{"compound": "BiTaO4", "space_group": "C2/c, #15", "method": "r2SCAN with spin-orbit coupling", "r2SCAN spin splitting at the valence band maximum [meV]": 0.000, "valence-band-edge Rashba constant calculated with r²SCAN [eV Å]": 0.00, "r2SCAN spin splitting at the conduction band minimum [meV]": 0.000, "Rashba parameter at the conduction band minimum (r2SCAN) [eV Å]": 0.00, "ΔE_valley (VBM, r2SCAN) [meV]": 0.000}
{"compound": "Ti4NbC4N", "space_group": "C2/m, #12", "method": "r2SCAN meta-GGA", "formation enthalpy [eV atom⁻¹]": -1.1}
{"compound": "SrCu2As2", "space_group": "I4/mmm, #139", "method": "r2SCAN, for the best-conducting or the mean polarisation", "lowest plasmon energy for the most conductive or the average polarisation [eV]": 14.64}
{"compound": "ferroelectric SrBi2Ta2O9", "experiment": "volume = 13.65 Å³/atom (diffraction)", "method": "r2SCAN meta-GGA", "cell volume per atom [Å³/atom]": 14}
{"compound": "CsK5O2I2", "space_group": "P4/mmm, #123", "method": "r2SCAN, of the electrons alone, at long wavelengths", "double refraction": 0.044, "refr. index": 1.743}
{"compound": "LiSCN", "space_group": "C2/m", "method": "r2SCAN meta-GGA", "formation enthalpy [eV atom⁻¹]": -0.4}
{"compound": "Lu2IrPd", "space_group": "Fm-3m, #225", "method": "r2SCAN meta-GGA", "cell volume per atom [Å³/atom]": 19}
{"compound": "Na4Bi2Te", "space_group": "P4/mmm, #123", "method": "optB86b-vdW", "formation enthalpy [eV atom⁻¹]": -0.5}
{"compound": "Ti2MoGa", "space_group": "Cmcm, #63", "method": "r2SCAN meta-GGA", "current spin polarization P (majority minus minority) [%]": 0.0}
{"compound": "Zr2SnN", "space_group": "P6_3/mmc, #194", "method": "r2SCAN meta-GGA", "electrical resistivity due to phonon scattering at room temperature in the direction of highest conductivity, calculated with r²SCAN [μΩ·cm]": 15.73}
{"compound": "Mg3Br5F", "space_group": "P31m, #157", "method": "r2SCAN meta-GGA", "maximum zone-center phonon frequency without the nonanalytic correction [cm⁻¹]": 339, "dominant Raman peak position (120–400 cm⁻¹ window) [cm⁻¹]": 141, "scattering efficiency S of the strongest band at Raman shifts from 120 to 400 cm⁻¹ [10⁻⁹ per cm and steradian]": 105.4, "combined scattering efficiency of all Raman peaks from 120 to 400 cm⁻¹ (longitudinal optical phonons omitted) [10⁻⁹ per cm and steradian]": 147.0, "integrated intensity of the strongest Raman peak between 120 and 400 cm⁻¹ relative to the whole spectrum [%]": 65}
{"compound": "LaOsPtSi2", "space_group": "I-4m2", "method": "r2SCAN meta-GGA", "r2SCAN resistivity of a square wire of width 8 nm at room temperature [μΩ·cm]": 19.0}
{"compound": "Li2IrGe", "space_group": "F-43m, #216", "method": "anisotropic Eliashberg theory in PBEsol", "anisotropic Eliashberg Tc [K]": 0.4}
{"compound": "hexagonal GaS", "experiment": "formation enthalpy = -210 kJ/mol (298 K, thermochemical tables)", "method": "r2SCAN+rVV10", "formation enthalpy [eV atom⁻¹]": -0.8}
{"compound": "beta-SbO2", "space_group": "C2/c, #15", "method": "the Bethe-Salpeter equation (on r2SCAN's bands)", "BSE-calculated electron–hole binding energy of the lowest-lying spin-singlet exciton [eV]": 0.339, "energy difference ΔE between the first non-dark singlet state and the lowest singlet state [meV]": 0.000}
{"compound": "BaLaPt2", "space_group": "P2_1/m, #11", "method": "anisotropic Eliashberg theory in r2SCAN", "superconducting transition temperature from anisotropic Eliashberg theory with the r2SCAN functional [K]": 0.0}
{"compound": "CsTlSe", "space_group": "P6_3mc, #186", "method": "r2SCAN meta-GGA", "static dielectric constant": 10}
{"compound": "HfSiSe", "space_group": "P4/nmm, #129", "method": "DFT (PBEsol)", "formation enthalpy [eV atom⁻¹]": -1.1}
{"compound": "CrP2", "space_group": "C2/c, #15", "method": "r2SCAN meta-GGA", "cell volume per atom [Å³/atom]": 15}
{"compound": "Hf2SeBr5", "space_group": "Cm, #8", "method": "r2SCAN, from the Fermi surface", "mean free-carrier plasma frequency ωpl [eV]": 1.96}
{"compound": "LaPt2Be2C", "space_group": "I4/mmm, #139", "method": "r2SCAN meta-GGA", "cell volume per atom [Å³/atom]": 15}
{"compound": "BeP2", "space_group": "I4_1/amd, #141", "method": "HSE06 hybrid DFT", "electronic contribution to the dielectric constant": 9.71, "min. optical phonon freq. (Γ point) [cm⁻¹]": 181, "maximum zone-center phonon frequency with LO-TO splitting [cm⁻¹]": 706}
{"compound": "LuCl3", "space_group": "C2/m, #12", "method": "HSE06 hybrid DFT", "calculated band-gap energy [eV]": 6.2}
{"compound": "BaPtAl2", "space_group": "Cmcm", "method": "r2SCAN meta-GGA", "solar absorptance of a flat surface [%]": 46, "localised surface plasmon Q factor (−ε1/ε2) for 633 nm light": 0.31, "optical reflectance for 633 nm light [%]": 52, "light transmittance τv of a layer of thickness 10 nm under daylight illumination [%]": 44, "absolute reflectance anisotropy between polarizations at 633 nm [points]": 26}